Simulation summary

| crystal | symmetry | case | theory | remark | result | expt. |
|---|---|---|---|---|---|---|
| Cd2Hg2ZnSe3S2 | Cm, #8 | - | Stillinger-Weber (force field) | - | average volume per atom 25.6 Å³/atom | - |
| Ag3HfF7 | Cm, #8 | - | AM05 | doubtful: it includes the strain energy of another functional's geometry | ΔEf -2.23 eV/atom | - |
| potassium niobate (KNbO3) | P4mm, #99 | - | G0W0+BSE | - | binding energy of the lowest Q = 0 exciton 0.530 eV; first bright exciton energy EX 3.348 eV; BSE refractive index at 589 nm 2.413 | KNbO3 (amorphous): refractive index 2.119 (barrier layer amorphised by He ion implantation, waveguide mode profiling) |
| LiMnZrS4 | Imma | - | DFT (r2SCAN) | - | maximum site-projected spin moment 3.885 μ_B | - |
| Mn2CoS2O4 | Cm | - | HISS | - | calculated electronic band gap 0.00 eV | - |
| MnCo3Ga2 | P-3m1, #164 | P = 6 GPa | DFT-PBEsol | - | average volume per atom 11.1 Å³/atom | - |
| Ti2AlC MAX phase | P63/mmc | +1% uniaxial strain along [0001] | DFT (r2SCAN) | - | DOS within ~0.2 eV of EF 0.328 states/eV per atom; E_strained − E_unstrained 1.182 meV atom⁻¹; longitudinal stress in uniaxial tension (+) or compression (−) 2.703 GPa | - |
| IrCo2PtAl4 | R-3m | - | DFT (r2SCAN) | - | average volume per atom 12.9 Å³/atom | - |
| Fe3Zn2Sn | P-3m1 | - | DFT-PBEsol | - | density 8.831 g cm⁻³; mean nearest-neighbour (NN) spacing 2.503 Å; a-axis length 4.182 Å; unit-cell parameter c 5.178 Å; mean first-shell distance ⟨R⟩ for the Fe site 2.713 Å | - |
| C8H10N2O6 | P1, #1 | uniaxial strain ε = +1.2% along [100] | SOGGA | - | calculated direct gap Eg,dir 2.748 eV | - |
| 2H-tantalum disulfide | P6_3/mmc, #194 | - | LDA+SOC | - | average volume per atom 18.5 Å³/atom | volume 19.18 Å³/atom (diffraction) |
| AgCoF4 | Cmmm, #65 | - | MGGAC | - | maximum site-projected spin moment 3.186 μ_B | - |
| Ge3S2Te4 | P3m1, #156 | - | MS-PBEl | - | calculated electronic band gap 0.00 eV | - |
| KNaPH | P3m1 | +3% uniaxial strain along [11-20], other dimensions held | AM05 | - | CBM effective mass 0.26 mₑ | - |
| anti-CdI2-type dititanium oxide | - | uniaxial strain ε = -2% along [1-100] | DFT-PBEsol | - | average volume per atom 11.8 Å³/atom | - |
| V4Pd5Pt3 | C2, #5 | biaxially strained by +3% in the (001) plane | DFT-PBEsol | - | DOS within ~0.4 eV of EF 0.839 states/eV per atom; E_strained − E_unstrained 21.84 meV atom⁻¹; mean in-plane stress (negative in compression) 7.831 GPa | - |
| Ga4SbAs3 | P6_3mc, #186 | - | hybrid DFT (HSE06) | - | ΔEf -0.39 eV/atom | - |
| Hf2AlO5 | Cmcm, #63 | - | MACE-MPA-0 (machine-learned potential) | - | ΔEf -3.33 eV/atom | - |
| Au3TaTe4 | P-42m, #111 | - | r2SCAN-L | - | DOS within ~0.2 eV of EF 0.084 states/eV per atom | - |
| VCo2 | Fd-3m | - | PBEsol+SOC | - | calculated electronic band gap 0.00 eV | - |
| SrY2S3 | P-3m1, #164 | P-3m1 chemical order, 17% hetero-pairs | DFT (r2SCAN) | - | average volume per atom 22.9 Å³/atom | - |
| AgCuSeO4 | I-4 | on the lattice of AgCuSO4 | rVV10 | - | calculated electronic band gap 0.00 eV | - |
| MnPd7 | R-3m | - | PET-OMat-S (machine-learned potential) | - | average volume per atom 15.2 Å³/atom | - |
| Li3VSSe3 | R3m, #160 | - | DFT (r2SCAN) | - | calculated direct gap Eg,dir 2.064 eV | - |